Simulation summary

LDA run on CaPd2As2(100) surface (I4/mmm), film 8.6 angstroms in thickness finished: electronic DOS in a window of about ±0.2 eV centered on the Fermi energy = 0.369 states/eV per atom
GGA-PBEsol run on HfTiGeSiO8 (Pm) finished: ΔEf = -2.71 eV per atom
GGA-PBEsol run on NbNiSi (F-43m), manganese-on-niobium substitution, 1-in-8 replacement finished: substitution energy E_sub = -0.03 eV
GGA-PBEsol run on Nb2WVO8 (Cmm2), (010) surface, 10.2 Å film (remark: not the ground state) finished: magnetic moment per atom = 0.16 μB/atom
SCAN run on Ca2PbO4 (Pbam), neutral vacancy on the lead sublattice, supercell size: 28 atoms finished: cell spin magnetic moment = 4 μ_B, highest spin moment of any atom = 0.696 μ_B
PW91 run on Ta2CN(100) surface (Imm2), film 6.0 angstroms in thickness finished: work function φ = 3.93 eV
r²SCAN run on SnSi2 (C2/m), As substituting for Sn (next to 1 Si and 3 Sn), 8.33% As finished: electronic DOS in a window of about ±0.4 eV centered on the Fermi energy = 0.141 states/eV per atom
GGA-PBEsol run on Li2CO3 (C2/m) finished: ΔEf = -1.88 eV per atom [experimental value: Li2CO3 (C2/c): formation enthalpy = -1215.9 kJ/mol (298 K)]
GW (G0W0 from PBE) run on zinc-blende BeSe (F-43m) finished: calculated band gap Eg = 3.70 eV [experimental value: band gap = 4.3 eV (adamantine, 300 K)]
GGA-PBE run on ZnAs (Pbca), (010) surface, 11.0 Å film finished: calculated direct band gap = 0.994 eV
r²SCAN run on CoAl2(11-20) surface (P-3m1), film 6.9 angstroms in thickness finished: electronic DOS in a window of about ±0.2 eV centered on the Fermi energy = 0.586 states/eV per atom, spin polarization near EF = -25.06 %, highest spin moment of any atom = 1.523 μ_B
GGA-PBEsol run on BiSb3Se4Te2, neutral Se vacancy (site 3 of 4) in a sheet, 20-atom cell finished: electron affinity (EA) = 4.64 eV
PET-OMat-S (machine-learned potential) run on FeIr3 (Pm-3m), neutral vacancy on the iridium sublattice, Fe-rich case, periodic cell with 32 atoms finished: energy of formation = 1.91 eV
MACE-MPA-0 (machine-learned potential) run on NaLiTaNbO6 (R3) finished: ΔEf = -2.71 eV per atom
HSE run on Cs2HgTeS (Pmc21) finished: calculated band gap Eg = 2.59 eV
GGA-PBE run on Cs3K9Zn2Se8 (Cm) (remark: doubtful) finished: direction-averaged hole mass mh (harmonic mean) = 2.526 m_e
GGA-PBE run on Ga4P3N (P-43m), neutral phosphorus-on-gallium antisite defect, supercell size: 32 atoms finished: max. displacement of host atoms = 0.461 angstrom
PET-OMat-S (machine-learned potential) run on Sb4Se3S3, sheet finished: ΔEf = -0.24 eV per atom
rSCAN run on Cd2GeSiO6 (R3) (remark: doubtful: it includes the strain energy of another functional's geometry) finished: ΔEf = -1.95 eV per atom
LDA run on c-BN finished: average volume per atom = 5.8 Å^3/atom [experimental value: volume = 5.91 Å³/atom (diffraction)]
r²SCAN run on PdSi, (100)-oriented film, slab thickness of about 11 Å finished: work function φ = 4.92 eV
GGA-PBE run on SnSi4CGe4(100) surface (Imm2), film 3.8 angstroms in thickness finished: surface formation energy = 0.74 J/m^2
HSE run on GaAl3PSb3(010) surface (Cm), film 6.3 angstroms in thickness (remark: doubtful: the step to a band edge, which was taken from another method's bands, may not hold here) finished: ionization potential = 5.37 eV
LDA run on CdAl2SO3 (R-3m) (remark: doubtful: it includes the strain energy of another functional's geometry) finished: formation energy referenced to the Fd-3m phases of CdAl2O4 and CdAl2S4 = 169.8 meV/atom
PET-OMat-S (machine-learned potential) run on WMoSe4 (P-6m2), chromium-on-tungsten substitution, +2.4% biaxial strain in the (0001) plane, 1/4 doping (remark: doubtful: it includes the strain energy of another functional's geometry) finished: substitution energy E_sub = 0.33 eV
r²SCAN run on NiAl(11-20) surface (R-3m), film 8.2 angstroms in thickness finished: work function φ = 4.33 eV [experimental value: NiAl (CsCl structure (B2), Pm-3m): work function = 4.81 eV ((110) face, photoemission low-energy cutoff)]
GGA-PBE run on GaInAsSb (R3m), neutral gallium self-interstitial, supercell size: 28 atoms finished: max. displacement of host atoms = 0.188 angstrom
r²SCAN run on ZrTi3O8 (Pm), neutral titanium self-interstitial, supercell size: 24 atoms finished: calculated largest spacing between adjacent energy levels near the Fermi level = 3.012 eV, calculated gap between the highest occupied and lowest unoccupied levels = 0.248 eV
r²SCAN run on Cr, (111)-oriented film, slab thickness of about 7 Å finished: calculated band gap Eg = 0.00 eV
GGA-PBEsol run on Co(111) surface (Fm-3m), film 4.0 angstroms in thickness finished: magnetic moment per atom = 1.65 μB/atom
GGA-PBE run on C54-TiSi2(100) surface, film 4.8 angstroms in thickness finished: surface formation energy = 1.94 J/m^2
GGA-PBE run on PtPdSe2S2(010) surface (P21/c), film 5.6 angstroms in thickness finished: electron affinity (EA) = 4.86 eV